Simulation summary

Formula  Symmetry  System  Functional  Result  experiment
Zn3SeTe2  I-4m2  -  Stillinger-Weber (force field)  VRH shear modulus G 27.21 GPa; polycrystalline Young's modulus (Hill) 71.84 GPa; elastic stiffness constant C11 108.8 GPa; elastic stiffness constant C12 42.88 GPa; elastic stiffness constant C13 51.54 GPa; elastic stiffness constant C33 90.73 GPa  -
Mo2 Si10 W3  C2/m, monoclinic  +3% axial strain along [010] at fixed cross-section  GGA-PBEsol  mean NN distance 2.593 Å; d_min(W–first shell) 2.621 Å; d_max from W to its first coordination shell 2.638 Å  -
Fe1 Ni2 Ti2 Zr1  P21/m, monoclinic  -  LDA  DOS within ~0.4 eV of E_F 0.772 states/eV per atom  -
Ge5 Hf1 N8  I-4, tetragonal  -  GGA-PBEsol  average electron effective mass 0.22 m_e  -
CrB-type MoB  -  under 2.5 GPa pressure  r²SCAN  unit cell dimension a 3.141 Å; lattice parameter b 8.484 Å; lattice constant c 3.078 Å; theoretical density 8.646 g/cm³; mean NN distance 2.078 Å; d_min(B–first shell) 1.842 Å  MoB (Cmcm): a = 3.142, b = 8.496, c = 3.072 Å (on the paper's own axes); MoB (β, Cmcm) at ambient pressure: density = 8.4 g/cm³
O9 Re1 W2  P-3m1, trigonal  (0001) biaxial strain, ε = +0.8%  GGA-PBEsol  volume 14 Å³ per atom  -
double perovskite Cs2NaScCl6  Fm-3m  -  GGA-PBE  VRH shear modulus G 10.78 GPa; polycrystalline Young's modulus (Hill) 27.22 GPa; elastic stiffness constant C11 34.89 GPa; elastic stiffness constant C12 11.18 GPa; elastic stiffness constant C44 10.12 GPa  -
In2ScAlN4  Pm  +3% biaxial strain in the (100) plane  GGA-PBEsol  volume 14 Å³ per atom  -
CaSi  F-43m  -  GGA-PBE  volume 39 Å³ per atom  CaSi (Cmcm): volume = 24.22 Å³/atom (diffraction)
As1 Bi1 Ca1 Mg2  P3m1, trigonal  -  LDA  hole conductivity effective mass (directional harmonic mean) 0.196 m_e  -
Cd1 Hg1 Te2  P-4m2, tetragonal  -  RPBE  min. optical phonon freq. at Γ (imag. as negative) 25.69 cm-1  -
Ag2 Ni1 Sn1  F-43m, cubic  -  GGA-PBEsol  volume 16 Å³ per atom  -
Co1 Li2 O4 Ti1  C2/m, monoclinic  -  HSE  calculated energy gap 2.4 eV  -
Fe2 Ni5  R-3m, rhombohedral  (11-20) biaxial strain, ε = +1.5%  EAM (force field)  strain energy 5.381 meV atom⁻¹; mean in-plane stress (negative in compression) 4.888 GPa  -
Sr3V2O5F2  I4/mmm  -  r²SCAN  magnetic moment 0.0 μB per atom  -
ε-TiH2  -  (110) biaxial strain, ε = +0.5%  revPBE  min. optical phonon freq. at Γ (imag. as negative) 1071 cm-1  -